Simulation summary

crystal	symmetry	system	functional	remark	result	experimental value
gallium mononitride (GaN)	-	(10-10)-oriented surface, 5.5 Å film	PET-OMAD-S (machine-learned potential)	-	surface energy γ 1.58 J/m^2	-
HfSnSe3S	-	sheet	DFT (PBEsol)	doubtful: it includes the strain energy of another functional's geometry	mixing energy relative to isostructural HfSnS4 and HfSnSe4 sheets -4.841 meV per atom	-
AlGa2N3(11-20) surface	P3m1	4.7 Å film	DFT (PBEsol)	-	average nearest-neighbor distance ⟨dNN⟩ 1.849 Å; distance between the top and bottom atomic planes of the slab 3.307 Å; minimum interatomic distance 1.797 Å	-
InSc4N5	R-3m	neutral native N interstitial (N_i), 30-atom cell, from the pure elements	vdW-DF-C09	doubtful: it includes the strain energy of another functional's geometry	E_form 2.92 eV	-
diantimony trisulfide (Sb2S3)	C2/m	-	r2SCAN+D3(BJ)	-	heat of formation -0.33 eV/atom	Sb2S3 (violet): formation enthalpy -33.9 kcal/mol
Al2PSb(11-20) surface	R3m	8.2 Å film	DFT (PBEsol)	-	ionization potential 5.16 eV	-
WNbS4	-	2D sheet	DFT (PBEsol)	-	DOS near EF (about ±0.4 eV) 0.435 states/eV per atom	-
Al3GaN4(11-20) surface	P3m1	4.7 Å film	PBE+D3	-	computed electronic band gap 1.79 eV	Al3GaN4 (alloy, P63mc): band gap 5.2 eV (film, doped, 295 K, photoluminescence)